crystal  symmetry  case  theory  remark  result  expt.
In3NAsSb  P3m1  uniaxial strain ∥ [1-100]: +1%  DFT (r2SCAN)  -  electronic density of states near the Fermi level (within about 0.2 eV) 0.153 states/eV per atom; E_strained − E_unstrained 0.236 meV/atom; uniaxial stress (tension positive) 0.389 GPa  -
LiAg2Si  Fm-3m  -  WC  -  wavenumber of the lowest-lying optical phonon at the Brillouin zone centre (negative if imaginary) 107.0 1/cm  -
Hf3Zr5S4  Cm  -  DFT (r2SCAN)  -  average distance d_avg from Zr to the 3 nearest atoms 2.593 Å; average distance d_avg from Hf to the 3 nearest atoms 2.584 Å  -
SrPdP  I41md  uniaxial strain ∥ [100]: -0.5%  hybrid DFT (HSE06)  -  wavenumber of the lowest-lying optical phonon at the Brillouin zone centre (negative if imaginary) 93.03 1/cm  -
HfTi2C3  P-3m1  under 10 GPa pressure  hybrid DFT (HSE06)  -  mean atomic volume 12.4 Å3/atom  -
Ge2STe2Se  Cm  -  rVV10  -  average distance d_avg from Se to the 2 nearest atoms 2.454 Å; average distance d_avg from Te to the 2 nearest atoms 2.643 Å  -
arsenious sulfide  C2/m  using the As2Se3 cell parameters  HSE06+D3(BJ)  -  theoretical energy gap 1.07 eV  unstrained As2S3 (amorphous): optical gap = 2.26 eV (298 K, photon energy where absorption coefficient is 100 cm-1)
CaCdO2  P4/mmm  -  r2SCAN+D3(BJ)  -  E_mix (ref. CaO and CdO, both Fm-3m) -13.74 meV/atom  -
Ag2CdSe4  I41/a  -  DFT (r2SCAN)  -  theoretical energy gap 0.00 eV  -
V2Ag5Au3  Amm2  -  BEEF-vdW  doubtful: the cell and its end members may not have kept one structure  E_mix (ref. VAu4 and VAg4, both I4/mmm) -16.83 meV/atom  -
AsOF  P-1  -  rVV10  -  mean atomic volume 15.5 Å3/atom  -
strontium metavanadate  C2/m  -  DFT (PBEsol)  -  wavenumber of the lowest-lying optical phonon at the Brillouin zone centre (negative if imaginary) 92.19 1/cm; mean electronic dielectric constant ε_∞ 5.073; static refractive index n(0) averaged over directions 2.252  -
Al2Y  I4/mmm  -  DFT (PBEsol)  -  wavenumber of the lowest-lying optical phonon at the Brillouin zone centre (negative if imaginary) 165.4 1/cm  -
ZrNbW4  F-43m  -  PET-OMAD-S (machine-learned potential)  without LO-TO splitting  highest-frequency Γ mode without LO–TO splitting 278 1/cm  -
InAu2Sb  Pm  +0.75% uniaxial strain along [010]  DFT (PBEsol)  -  wavenumber of the lowest-lying optical phonon at the Brillouin zone centre (negative if imaginary) 38.89 1/cm  -
GaSc2Al3N6  P3m1  -  DFT (PBEsol)  without LO-TO splitting  highest-frequency Γ mode without LO–TO splitting 758 1/cm  -
CaO4Br2  Ccce  -  rVV10  -  m_h* (harmonic average over directions) 2.820 mₑ; VRH shear modulus G 21.45 GPa; isotropic Young's modulus in the Voigt–Reuss–Hill (VRH) scheme 54.01 GPa; Poisson's ratio (Voigt–Reuss–Hill average) 0.259  -
ScGeS  P4/nmm  -  MACE-MPA-0 (machine-learned potential)  -  mean atomic volume 17.9 Å3/atom  -
rubidium iodate  R3m  -  rMGGAC  -  theoretical energy gap 3.75 eV  optical gap = 4.0 eV (at an unstated temperature)
SrB2PtO6  R-3  +1% equibiaxial strain in (11-20)  r2SCAN0  -  theoretical direct gap E_g,dir 5.239 eV  -
NaDyS2  R-3m  -  DFT (PBEsol)  -  wavenumber of the lowest-lying optical phonon at the Brillouin zone centre (negative if imaginary) 121.8 1/cm  -
NiAs-type scandium monotelluride  -  -  HISS  -  electronic density of states near the Fermi level (within about 0.2 eV) 0.446 states/eV per atom  -
Zn4SSe2Te  I-42m  uniaxial strain ∥ [001]: -1%  DFT (r2SCAN)  -  theoretical energy gap 1.87 eV  -
HgZnSSe  P63mc  -  DFT (LDA)  -  theoretical energy gap 0.33 eV  -